First-principles data

We ran GGA-PBEsol on Hf2In2C (R-3m) and found that its bulk modulus B0 is 113 GPa. When tetragonal Cs2CoH4 (I4/mmm, #139) is calculated with SevenNet-0 (machine-learned potential), the lowest zone-center optical phonon frequency (negative if imaginary) is -443.4 cm-1. When trigonal Ni2Ag2In5Bi (P3m1, #156) (+3% biaxial (0001) strain at constant perpendicular cell length) is calculated with SevenNet-0 (machine-learned potential), the elastic strain energy is 15.05 meV per atom and the average in-plane stress (tensile positive) is 3.319 GPa. When VRh (Cmmm) (-3% biaxial strain in the (001) plane) is calculated with GGA-PBEsol, the atomic volume is 12.7 Å^3/atom. Measurements on unstrained VRh (P4/mmm) find a volume of 13.58 Å³/atom (diffraction). We ran PBEsol+DMFT on tetragonal MnCu3Al2 (P4/mmm, #123) (remark: not the ground state) and found that its calculated energy band gap is 0.00 eV. When monoclinic Co3Ru2Si5 (C2/m, #12) is calculated with MACE-MPA-0 (machine-learned potential), the E_f is -0.48 eV per atom. When InAl3P3Sb (Pmm2) is calculated with MS2, the atomic volume is 23.7 Å^3/atom. When monoclinic Na2ScTiSe4 (P2/m, #10) is calculated with optPBE-vdW, the spin polarisation of the electronic states near the Fermi level is 96.29 % and the maximum local spin moment is 0.801 Bohr magnetons. We ran SCAN on cubic Y2Pt6B (Fm-3m, #225) and found that its calculated energy band gap is 0.00 eV. When famatinite (Cu3SbS4) (+1.6% [110] uniaxial strain) is calculated with r²SCAN, the DOS near EF (about ±0.2 eV) is 0.152 states/eV per atom, the elastic strain energy is 1.179 meV per atom and the σ_uniaxial (tensile > 0) is 1.282 GPa. When tetragonal Ta7Cr (I4/mmm, #139) is calculated with GGA-PBEsol (remark: without LO-TO splitting), the highest phonon wavenumber at q = 0 (without LO–TO splitting) is 207 cm-1. We ran PET-MAD-S 1.6 (machine-learned potential) on Ga2AlB2N5 (R3m) and found that its bulk modulus B0 is 239 GPa. We ran PET-OMat-S (machine-learned potential) on hexagonal LiZr3C2 (P63/mmc, #194) and found that its elastic stiffness coefficient c44 is 9.87 GPa and its ν_VRH is 0.284. When trigonal Pt4TiSSe9 (P3m1, #156) is calculated with rVV10, the atomic volume is 22.0 Å^3/atom. When rhombohedral LaAlO3 (R-3c, #167) (under +3% shear between [0001] and [11-20]) is calculated with HSE12s, the calculated direct gap Eg,dir is 5.282 eV and the median optical transition energy is 10.95 eV. Experimentally, unstrained LaAlO3 (perovskite, R-3c) has a band gap of 5.6 eV. We ran GGA-PBEsol on tetragonal Zr2HgAl (P4/mmm, #123) and found that its DOS near EF (about ±0.2 eV) is 0.724 states/eV per atom and its avg. Fermi velocity vF is 3.996 10⁵ m/s.